Within GGA-PBEsol, ordered W0.5Mo0.5Si2 [C2/m] ((001) in-plane biaxial strain of +1.5%) is found to have a calculated band gap of 0.00 eV.
YZn5 [P6/mmm] was studied in GGA-PBEsol, where its calculated band gap equals 0.00 eV.
When SnSSe (alloy, P-3m1) is measured, the band gap is 1.59 eV (nanostructure, diffuse reflectance). SnSSe [R3m] was studied in revPBE, where its calculated band gap equals 0.69 eV.
Within HSE06@PBE, In2GaP3 [P3m1] ([0001] axis strained uniaxially by +0.75%) is found to have a calculated band gap of 1.30 eV.
Ga2AlSb3 [P3m1] was studied in HSE06@PBE, where its calculated band gap equals 0.90 eV.
CO2 [C2] was studied in LDA, where its calculated band gap equals 7.46 eV.
Experiment gives unstrained PbHfO3 (perovskite, Pbam) a band gap of 3.4 eV (optical measurement). PbHfO3 [P4mm] (keeping the PbTiO3 lattice) was studied in MS2 (remark: doubtful: it relaxed to a cell whose proportions differ from the given one's by over 8%), where its calculated band gap equals 2.24 eV.
Zr2FeBiTe2 [P-4m2] (+3% biaxial strain in the (001) plane) was studied in LDA, where its calculated band gap equals 0.00 eV.
When unstrained As2Se3 (amorphous) is measured, the optical gap is 1.77 eV. Within PBE+D3(BJ), As2Se3 [C2/m] (uniaxially strained by +2% along [001], zero transverse strain) (remark: doubtful: the k-points may have missed a band edge, or a crossing of bands) is found to have a calculated band gap of 0.54 eV.
Measurements on TiRuP (P-62m) at ambient pressure find a band gap of 0 eV (a metal, no gap). TiRuP [P-62m] (P = 2 GPa) was studied in SCAN, where its calculated band gap equals 0.00 eV.
YIn2AlN4 [I4/mmm] was studied in GGA-PBEsol, where its calculated band gap equals 0.29 eV.
Within GGA-PBE, HfZrTi2Ir4Si4 [Pm] (+3% shear strain between [100] and [010]) is found to have a calculated band gap of 0.00 eV.
Within r²SCAN, Li8PtO6 [R-3] (at 10 GPa) is found to have a calculated band gap of 2.80 eV.
Within GGA-PBEsol, ordered Cu2Sb0.25As0.75 [Amm2] (+1% biaxial (010) strain at constant perpendicular cell length) is found to have a calculated band gap of 0.00 eV.
RuNbN2 [P2/m] was studied in GGA-PBEsol, where its calculated band gap equals 0.00 eV.
Within PBEsol+D3(BJ), a two-dimensional crystal of Sn2SbPCl2 (keeping the Sn2AsPCl2 lattice) is found to have a calculated band gap of 0.83 eV.
ordered NiGe0.25Si0.75 [R3] ([1-100] axis strained uniaxially by +2.4%) was studied in WC, where its calculated band gap equals 0.00 eV.
Experimentally, YTaO4 (P2/c) has an optical gap of 5.1 eV (at an unstated temperature, from absorption and luminescence, on a powder). Within HSE, YTaO4 [Cmmm] is found to have a calculated band gap of 4.25 eV.
A two-dimensional crystal of Sc2BiSbSe4Te2 (in-plane strain: +2%, biaxial) was studied in HSE, where its calculated band gap equals 1.65 eV.
Within LDA, GeTi3O8 [P312] (uniaxially strained by -4.5% along [0001], zero transverse strain) is found to have a calculated band gap of 3.63 eV.
ordered Cs0.5Na1.5Se3 [Cm] was studied in HSE06@PBE, where its calculated band gap equals 1.47 eV.
Within HSE, Pb2BiTaS6 [C2/m] is found to have a calculated band gap of 1.03 eV.
Within GGA-PBEsol, Pb2SnTiO6 [I4mm] is found to have a calculated band gap of 2.43 eV.
Within GGA-PBE, In4P3N [P-43m] (+1.6% biaxial strain in the (001) plane, other dimensions held) is found to have a calculated band gap of 0.00 eV.
GeSb2S4 [I-4m2] was studied in RPBE, where its calculated band gap equals 0.00 eV.
ordered In0.5Al0.5As0.5Sb0.5 [Pmm2] was studied in SCAN, where its calculated band gap equals 0.20 eV.
Within optB88-vdW, SnPtS4 [C2/m] (keeping the SnPtSe4 lattice) is found to have a calculated band gap of 0.74 eV.
Within GFN1-xTB (tight binding), Mo3ReS5Se3 [Pm] ([010] axis strained uniaxially by +1%) (remark: doubtful: it relaxed to a cell whose proportions differ from the given one's by over 8%) is found to have a calculated band gap of 0.00 eV.
Measurements on Ge2Sb2Te5 (amorphous) find an optical gap of 0.7 eV (approximate). Ge2Sb2Te5 [Cm] was studied in HSE, where its calculated band gap equals 0.00 eV.
NaLaHf2S6 [Amm2] was studied in PBE0@PBE, where its calculated band gap equals 2.48 eV.
In experiments on unstrained CsSnBr1.5I1.5 (alloy, Pm-3m), the band gap is 1.56 eV (diffuse reflectance). ordered CsSnBr1.5I1.5 [Cmmm] ([100] axis strained uniaxially by -1.5%) was studied in GGA-PBE (remark: doubtful: so small a gap may close between the k-points), where its calculated band gap equals 0.02 eV.
Within GGA-PBEsol, BaPbTi2O6 [Pmm2] ((001) in-plane biaxial strain of +1.5%) is found to have a calculated band gap of 1.88 eV.